Crystal & Symmetry & Case & Theory & Volume [Å³/atom] & experimental value \\
\hline
TiCoSi & P-62m & +1% biaxial strain in the (0001) plane & PBE & 13.1 & - \\
CsCl-type TlCl & - & - & PET-OMAD-S (machine-learned potential) & 26.7 & volume = 29.68 Å³/atom (diffraction) \\
Pb₂HfSnO₆ & P4mm, no. 99 & +0.5% biaxial strain in the (001) plane & PBEsol & 14.0 & - \\
MgZn₅S₆ & Cm, no. 8 & at 6 GPa & PBE & 19.1 & - \\
ScBN₂ & P6̄m2, no. 187 & - & vdW-DF-cx & 13.3 & - \\
Ti₄Hf₂C₅ & R3̄m, no. 166 & - & PBEsol & 12.3 & - \\
CoPdSi2 & P21 & -1% biaxial strain in the (001) plane & SevenNet-0 (machine-learned potential) & 12.5 & - \\
ilmenite-type LiNbO3 & R-3 & - & MACE-MPA-0 (machine-learned potential) & 11.7 & volume = 11.26 Å³/atom (diffraction) \\
InFe₃Ga₂O₉ & Cmcm, no. 63 & - & PBE+U & 11.3 & - \\
Y₂ScAlN₄ & R3̄m, no. 166 & +0.5% biaxial strain in the (10-10) plane & PET-OMat-S (machine-learned potential) & 12.4 & - \\
Ca₂AgSn & Amm2, no. 38 & -1.6% uniaxial strain along [001] & PBE & 28.1 & - \\
gamma-MoC & - & at 10 GPa & PBEsol & 9.9 & - \\